First-principles data

Task: estimate the r2SCAN meta-GGA result for monoclinic AgInSSe in Cc.
Answer: conduction-band effective mass 0.10 mₑ

Q: What does SCAN give for orthorhombic Ca6SiGeO2 in Imm2?
A: The calculated bandgap is 0.29 eV.
When Ca6SiGeO2 (alloy, Pnma) is measured, the band gap is 0.84 eV (diffuse reflectance).

Q: What does r2SCAN meta-GGA give for In2AlAsSb2 in I-4m2?
A: The mean atomic volume is 31.0 Å³/atom.

Task: estimate the HSE03 result for tetragonal VAu4 in I4/mmm (+3% equibiaxial strain in (001)).
Answer: mean atomic volume 16.9 Å³/atom

Task: estimate the DFT (PBEsol) result for NaAlS2 in R-3m.
Answer: conduction-band effective mass 0.41 mₑ

Task: estimate the EAM (force field) result for cubic MgZrNi2 in Fm-3m (remark: without LO-TO splitting).
Answer: highest-frequency Γ mode without LO–TO splitting 353 cm-1

Task: estimate the r2SCAN meta-GGA result for tetragonal WNbMoAl in P4mm.
Answer: density of states within about 0.2 eV of the Fermi energy 0.762 states/eV per atom, Drude plasma energy ħω_p averaged over directions 4.172 eV, in-plane Drude plasma frequency 4.094 eV, ω_p ∥ c 4.325 eV, direction-averaged ρλ 12.39 10⁻¹⁶ Ω m² and resistivity–mean free path product in the basal plane 12.60 10⁻¹⁶ Ω m²

Task: estimate the DFT (PBEsol) result for orthorhombic Rb2CaClI3 in Immm.
Answer: formation enthalpy -1.85 eV per atom

Q: What does HSE06 hybrid DFT give for monoclinic CsAuZnTeSe in C2/m?
A: The average distance from Se to its 3 nearest neighbors is 2.482 Å and the average distance from Te to its 3 nearest neighbors is 2.671 Å.

Q: What does PBEsol+U give for BaMnSO in P21/m?
A: The largest atomic spin magnetic moment is 4.398 Bohr magnetons.

Q: What does SevenNet-0 (machine-learned potential) give for Mg3Te2Se in Immm (remark: without LO-TO splitting)?
A: The highest-frequency Γ mode without LO–TO splitting is 214 cm-1.

Task: estimate the PET-MAD-S 1.6 (machine-learned potential) result for tetragonal InGa2P3 in I-4m2 (remark: without LO-TO splitting).
Answer: highest-frequency Γ mode without LO–TO splitting 360 cm-1

Q: What does HSE06 hybrid DFT give for trigonal MgCd7O8 in P3m1?
A: The calculated bandgap is 1.47 eV.

Task: estimate the DFT (PBEsol) result for orthorhombic ZnCdSSe in Pmc21 (remark: without LO-TO splitting).
Answer: highest-frequency Γ mode without LO–TO splitting 309 cm-1

Task: estimate the r2SCAN meta-GGA result for orthorhombic Hf2TiGeO8 in C222 (remark: doubtful: two programs disagree under PBEsol).
Answer: low-frequency dielectric constant 29.2

Task: estimate the DFT (PBEsol) result for PtGa in P63/mmc.
Answer: density of states within about 0.2 eV of the Fermi energy 0.238 states/eV per atom, Drude plasma energy ħω_p averaged over directions 6.947 eV, in-plane Drude plasma frequency 7.871 eV, ω_p ∥ c 4.567 eV, direction-averaged ρλ 11.86 10⁻¹⁶ Ω m² and resistivity–mean free path product in the basal plane 9.279 10⁻¹⁶ Ω m²